| Crystal | Space group | System | lab value | Functional | Remark | Result |
|---|---|---|---|---|---|---|
| TiTa2Nb2N5 (100) | C2/m, no. 12 | d_slab = 3.5 Å | - | PBE | - | work function φ 3.43 eV |
| MgFeF4 | Cmmm | (100) surface, 13.3 Å film | - | PBEsol | - | total magnetic moment per atom 0.67 μB/atom |
| Ni3Al4 (001) | C2/m, no. 12 | d_slab = 4.5 Å | - | LDA | - | surface energy per unit area 1.81 J m-2 |
| rock-salt LuSe | Fm-3m | (110) surface, 4.0 Å film | - | PBE+D3 | - | work function φ 2.98 eV |
| RuCoSi2 (110) | P4/mmm, no. 123 | d_slab = 6.1 Å | - | optB88-vdW | doubtful: it includes the strain energy of another functional's geometry | surface energy per unit area 1.17 J m-2 |
| Cd2Zn2Te3Se | Fmm2 | - | - | Stillinger-Weber (force field) | - | S-wave velocity of the polycrystalline material 2.014 km s⁻¹; Debye temperature from elastic constants 217.2 K |
| BaSn3 | P63/mmc, no. 194 | neutral Ba vacancy, 24-atom cell, Sn-rich growth conditions | - | PBEsol | - | formation energy E_f 0.74 eV |
| SnO | Pmn21, no. 31 | 2D form, number of layers: 1 | bulk SnO (P4/nmm): smallest direct gap 2.27 eV | HSE06+D3(BJ)-ATM | - | computed minimum direct energy gap 3.671 eV |
| PbO | Pmn21, no. 31 | 2D form, 4 layers thick | - | r²SCAN+rVV10 | - | E_vac − E_CBM 2.66 eV |
| PtCu2 | I4/mmm | (100) surface, 4.1 Å film | - | PBEsol | - | work function φ 5.06 eV |
| orthorhombic MgSiN2 | Pna21 | (010) surface, 6.5 Å film | - | PET-MAD-S 1.6+D3(BJ) (machine-learned potential) | - | surface energy per unit area 2.36 J m-2 |
| Ta2VC3 | I4/mmm, no. 139 | Nb-on-Ta substitution, doped with 10% niobium | - | PBE | doubtful: the cells may differ in a second way, such as a distortion that only some of them made, so their differences needn't come from the stated change | unit cell dimension a 3.111 Å; c 13.22 Å; mean distance between the dopant and its 6 nearest neighbours 2.217 Å; per-atom volume change ΔV/V_0 0.099 % |
| Ga6TeSe5 | Cm, no. 8 | 2D form, 2 layers thick | - | LDA | doubtful | E_vac − E_CBM 3.94 eV |
| NbIr3 | - | thin (111)-oriented layer, thickness of about 9 Å, with substitution of the outermost Ir by Ni | - | PBE | - | mean NN distance 2.540 Å; z_max − z_min of the atomic positions 6.459 Å; nearest-neighbor distance between a substituted site and the rest of the film 2.485 Å |
| ordered Hf0.75Zr0.25O2 | P-42m, no. 111 | neutral Hf vacancy (site 2 of 2), 24-site supercell | - | SCAN | - | total magnetic moment per cell 4 μ_B; maximum spin magnetic moment on a single atom 0.680 μ_B |
| NaMnAs | P4/nmm, no. 129 | - | a = 4.199 Å (powder, 14 K, neutron diffraction) | PBEsol | - | unit cell dimension a 4.023 Å; c 7.034 Å |